Calculated properties

DFT-r2SCAN run on Al1 O3 V1 [No. 148], (0001) facet, 9.1 Å film finished: magnetization M = 0.4 μB/atom
PBE+D3(BJ) run on Mo1 Se4 W1 [No. 59], sheet, 3 layers finished: cleaving energy = 0.6 J/m²
DFT-PBEsol run on Ge1 Si1 W1, (100) film, about 8 Å thick, with Ta for the outermost Ge finished: avg. NN distance r_NN = 2.586 Å, separation of the outermost nuclei along the surface normal = 6.844 Å, nearest-neighbour separation between a substitutional atom and the host film = 2.637 Å
DFT-PBEsol run on PbGe7 [Pmm2], As substituting for Ge (site 4 of 5), 1 in 28 finished: DOS near E_F (about ±0.4 eV) = 0.145 states/eV per atom
DFT-PBE run on Ge2 Ti1 V1 [No. 71], (100) facet, 5.3 Å film finished: DOS near E_F (about ±0.2 eV) = 1.085 states/eV per atom
MACE-MPA-0 (machine-learned potential) run on Cd1 Mg2 O6 Zn3 [No. 156] finished: elastic stiffness constant C44 = 56.10 GPa
PBE+D3(BJ) run on antimony selenide [No. 62] finished: formation energy = -0.3 eV per atom; vs experiment: formation enthalpy = -0.265 eV per atom (at 298.15 K, by direct synthesis calorimetry)
DFT-r2SCAN run on Nb1 Si6 Ta2 [No. 21], (001) facet, 13.1 Å film finished: E_vac − E_F = 4.2 eV
DFT-PBE run on thallium tetrafluoroaluminate [No. 123], oxygen-for-fluorine substitution (O_F) (1-fold site), 3.12% O finished: total spin magnetic moment of the cell = 1 μ_B, max. atomic spin moment m_s = 0.355 μ_B
r²SCAN+D3(BJ)-ATM run on Mg1 O4 Zn3 [No. 8], fluorine-for-oxygen substitution (F_O) (site 1 of 4), under -2.4% of biaxial strain in the (11-20) plane, 1 in 16 (remark: doubtful: it includes the strain energy of another functional's geometry) finished: substitution energy = 0.6 eV
revPBE run on NiAs-type zirconium monotelluride, hafnium-for-zirconium substitution (Hf_Zr), 1 in 18 (remark: doubtful: it includes the strain energy of another functional's geometry) finished: substitution energy = 0.6 eV
DFT-PBE run on Co1 Fe1, (100) film, about 8 Å thick, with Mn for the outermost Fe (remark: doubtful) finished: spin polarisation near the Fermi level = -54.53 %
DFT-PBEsol run on B4 N3 P1 [No. 156], (11-20) facet, 6.7 Å film finished: electron affinity χ = 3.9 eV
DFT-r2SCAN run on C4 Nb5 Ti1 W2 [No. 6] (remark: doubtful: it includes the strain energy of another functional's geometry) finished: formation energy = -0.5 eV per atom
r²SCAN+rVV10 run on Al1 As1 Ga3 In1 Sb4 [No. 8] finished: hole effective mass m_h* harmonically averaged over directions = 0.086 m_0
DFT (LDA) run on 2H beta-gallium selenide, neutral gallium on the selenium site (Ga_Se), 32-atom cell, Se-rich (remark: doubtful: it includes the strain energy of another functional's geometry) finished: energy of formation = 3.9 eV
DFT-r2SCAN run on Ge2 Sc2 Se1 Te4 [No. 8] finished: volume per atom = 28 Å3/atom
DFT-PBE run on Bi6 S2 Se1 Te6, sheet finished: electron affinity χ = 3.7 eV
PBE+D3(BJ) run on I6 Sb1 Y1 [No. 146], sheet, 1 layer finished: electron affinity χ = 3.5 eV
SCAN run on Cd1 Sn2 Te3 [No. 164], neutral cadmium self-interstitial (Cd_i), 24-atom cell finished: DOS near E_F (about ±0.4 eV) = 0.231 states/eV per atom
DFT-r2SCAN run on Hg1 Y1 [No. 221], (110) facet, 10.4 Å film finished: specific surface energy = 1.0 J/m²
DFT-r2SCAN run on Cr1 Li1 Ru2 [No. 225] finished: DOS near E_F (about ±0.2 eV) = 0.779 states/eV per atom, ⟨v_F⟩ = 3.659 10⁵ m/s
HSE06@PBE run on CdZnSSe [P3m1], (11-20) surface, 4.1 Å film finished: ionization energy = 6.8 eV
r²SCAN+D3(BJ) run on Hf1 S4 Ti1 [No. 10], sheet, 2 layers finished: hole effective mass m_h* harmonically averaged over directions = 0.225 m_0